Calculated properties

HSE06 gives ordered Ga0.25Al0.75N (P3m1) (at 15 GPa) a theoretical band gap of 5.3 eV. As measured, Ga0.25Al0.75N (alloy, wurtzite, P63mc) has a band gap of 5.25 eV (film, 300 K, deep-UV photoluminescence).
PBEsol predicts that Rb2TaSBr5 (I4mm) (on the lattice of Cs2TaSBr5) has a mean electronic relative permittivity of 3.709, a long-wavelength refractive index (mean over directions) of 1.926 and a birefringence (extraordinary less ordinary index) of -0.011.
vdW-DF-C09 gives InGaZnO4 (R3m) (+2% biaxial strain in the (0001) plane) an energy relative to the unstrained cell of 7.165 meV/atom and a mean in-plane stress, positive in tension of 4.540 GPa.
PBEsol predicts that SrSnF6 (R-3) has a static dielectric constant of 16.
r²SCAN predicts that Nb3VC2N2 (Pmm2) has a lattice constant a of 3.095 Å, a lattice constant b of 4.358 Å, a lattice constant c of 6.271 Å, a density of 7.494 g/cm³ and a mean distance to the nearest neighbour of 2.129 Å.
PET-OMAD-S (machine-learned potential) gives Pt3Pd2Cu (P-3m1) a bulk modulus of 227 GPa.
PBEsol predicts that HfFeIrIn (F-43m) (+1.2% biaxial strain in the (110) plane) has a volume of 16 Å³/atom.
r2SCAN+SOC gives Hg4SSe2Te (C2/m) a density of states within about 0.2 eV of the Fermi level of 0.388 states/eV per atom.
PBEsol gives ordered Sn0.75Si0.25O2 (C2/m) a volume of 11 Å³/atom.
AM05 gives MnCuGa (P63/mmc) a density of states within about 0.2 eV of the Fermi level of 0.660 states/eV per atom, a spin polarisation near the Fermi level of -39.51 % and a largest spin moment on one atom of 3.102 μB.
HSE06 predicts that ordered Mg0.75Zn0.25O (Pm-3m) (at 15 GPa) has a theoretical band gap of 4.7 eV.
r²SCAN predicts that HfTi2Fe3Al6 (Imm2) has a volume of 14 Å³/atom.
r²SCAN gives ordered Mg0.75Cd0.25B2 (P6/mmm) a density of 3.791 g/cm³, a mean distance to the nearest neighbour of 2.025 Å, a lattice constant a of 6.183 Å, a lattice constant c of 3.597 Å, a mean distance from Mg to its 12 nearest neighbours of 2.530 Å and a mean distance from Cd to its 12 nearest neighbours of 2.543 Å.
PBEsol predicts that WMoRuPt (Pmmm) (on the lattice of NbMoRuPt) has an electron-phonon coupling constant λ of 0.513 and an electrons' mean free path at 300 K of 7.635 nm.
r2SCAN+SOC predicts that Zr6PtSb2 (P-62m) (+2.4% biaxial strain in the (11-20) plane) has a theoretical band gap of 0.0 eV.
r²SCAN predicts that chalcopyrite CuInTe2 (remark: doubtful: it includes the strain energy of another functional's geometry) has a formation energy of -0.4 eV/atom. Measurements on it find a formation enthalpy of -107.1 kJ/mol.
r2SCAN+D3(BJ) gives Ti3SSe3Te2 (P3m1) a density of states within about 0.2 eV of the Fermi level of 0.340 states/eV per atom.
r²SCAN predicts that BaBe2P2 (I4/mmm) has a volume of 18 Å³/atom.
r²SCAN gives Ti2SiN (P63/mmc) a density of states within about 0.2 eV of the Fermi level of 0.333 states/eV per atom.
PBEsol predicts that costibite CoSbS has a density of states within about 0.2 eV of the Fermi level of 0.190 states/eV per atom.
PBEsol gives Mo2Ru3Ni (P-6m2) (+6.75% shear strain between [11-20] and [1-100]) a lowest optical phonon at the zone centre (negative if imaginary) of 66.03 cm⁻¹.
PET-MAD-S 1.6+D3(BJ) (machine-learned potential) gives BeZnSe2 (Cm) a formation energy of -0.9 eV/atom.
PET-OMat-S (machine-learned potential) predicts that BaAgAsO4 (Cmcm) (remark: without LO-TO splitting) has a highest zone-center phonon frequency of 770 cm-1.
r²SCAN predicts that RbKMgH4 (I4mm) (at 5 GPa) has a theoretical smallest direct gap of 4.310 eV.
sX-LDA predicts that β-cristobalite SiO2 (I-42d) (+2% uniaxial strain along [110]) has a theoretical band gap of 7.3 eV. As measured, unstrained SiO2 (amorphous, fused silica) has a band gap of 8.9 eV.
rSCAN gives RhRu2Al3 (P4/mmm) a density of states within about 0.2 eV of the Fermi level of 0.569 states/eV per atom.
PET-OMAD-S+D3(BJ) (machine-learned potential) gives NiAs-type MgSe (-0.75% biaxial strain in the (0001) plane) an energy relative to the unstrained cell of 1.010 meV/atom and a mean in-plane stress, positive in tension of -1.119 GPa.
PBEsol+DMFT predicts that Nb2MoZn (P4/mmm) (-1.5% uniaxial strain along [110]) has a largest lasting moment of a d shell in the paramagnet of 0.000 μB, a largest instantaneous moment of a d shell of 1.757 μB and a mass enhancement of the quasiparticles of 1.096.
HISS predicts that SrNiAuCd (R3m) (+4.5% biaxial strain in the (11-20) plane) has a density of states within about 0.2 eV of the Fermi level of 0.361 states/eV per atom, a mean Fermi velocity of 7.428 10⁵ m/s and a mean in-plane stress, positive in tension of 2.597 GPa.
MACE-MPA-0 (machine-learned potential) gives Mo2RuNi (Cmmm) a lowest optical phonon at the zone centre (negative if imaginary) of 74.99 cm⁻¹.
PBEsol gives SrGaBS4 (P4/nbm) a mean electron effective mass of 0.48 m_e.
HSE06 gives ZrV2 (I4/mmm) a volume of 16 Å³/atom. As measured, ZrV2 (Fd-3m) has a volume of 17.09 Å³/atom (diffraction).